Compound; Space group; Case; Theory; Calculated band gap [eV]; lab value
Rh1 Sb1 Zr1; F-43m; -; DD-RSH-CAM; 1.36; -
As1 Ba1 H1; R3m; lattice fixed to that of BaPH; DFT-HSE06; 1.22; -
Ca3 Cl3 P1; Pm-3m; -; DFT-HSE06; 2.78; -
ordered Cs0.5K1.5Te; P-4m2; lattice fixed to that of CsK3Se2; r²SCAN+D3(BJ); 2.50; -
Hf2 Pd1 W1; Cmmm; -; DFT-HSE06; 0.00; -
Ge1 Si5; I-4m2; -3% strain along [110], no Poisson relaxation; HSE12s; 0.69; -
Ca1 O3 S1 Sr3; Pm-3m; -; DD-RSH-CAM; 5.33; -
ordered Si0.5Ge0.25Sn0.25; Cm; -1.5% strain along [010], no Poisson relaxation; DFT-HSE06; 0.42; -
Hf1 S4 Se2 Sn2; Cm; +2.4% (001) biaxial strain; HSE06+D3(BJ); 0.99; -
MgCd2S3; P3m1; +3.6% biaxial strain in the (0001) plane; GW (G0W0@PBE); 2.29; -
α-B; -; +0.75% strain applied along the [11-20] axis; DFT-r2SCAN; 1.61; unstrained B (phase not stated): band gap = 1.5 eV (300 K)
Pb1 S2 Sn1; P-3m1; -; r²SCAN+rVV10; 0.00; Pb1 S2 Sn1 (Pnma): optical gap = 1.05 eV
ZnIn2GeO6; P-3m1; on the lattice of ZnGa2GeO6; r²SCAN+D3(BJ)-ATM; 0.21; -
Hf1 S6 Ti2; P-31m; -0.5% (0001) biaxial strain; HSE06+D3(BJ); 0.73; -
Nb8Ta3W; C2/m; -; TM; 0.00; -
Cs2AuSb; Cmcm; -; DFT-PBEsol; 1.03; -
epsilon-InSe; -; -1% strain applied along the [0001] axis; mTASK; 1.63; unstrained InSe (P-6m2): band gap = 1.31 eV (4 K, near-band-edge photoluminescence peak)
Co1 Ge1 Si1; P21/m; -; HISS; 0.00; -
In1 La2 O6 Sc1; R-3; lattice fixed to that of La2AlInO6; CAM-B3LYP; 9.44; -
LiN3; I4/mcm; -; optPBE-vdW; 3.48; -
Au1 Ge1 La2; Amm2; lattice fixed to that of La2RhGe; DFT-HSE06; 0.00; -
cubic Na2S; -; -; DFT-PBEsol; 2.42; -
Se1 Zr1; Cmcm; -; DFT-HSE06; 0.00; -
Ni1 Pt1; R-3m; lattice fixed to that of CuNi; TM; 0.00; unstrained Pt0.5Ni0.5 (alloy, disordered fcc, Fm-3m): band gap = 0 eV (a metal, no gap)